Computed values

PET-OMAD-S+D3(BJ) (machine-learned potential) run on BaSnO3 (space group Pm-3m), at 8 GPa finished: cell volume per atom = 13.2 A^3/atom; vs measured: BaSnO3 (Pm-3m) at ambient pressure: volume = 13.87 Å³/atom (diffraction)
MACE-MPA-0 (machine-learned potential) run on Pb2TiSnO6 (space group Pmm2) (remark: without LO-TO splitting) finished: highest-frequency Γ mode without LO–TO splitting = 701 cm⁻¹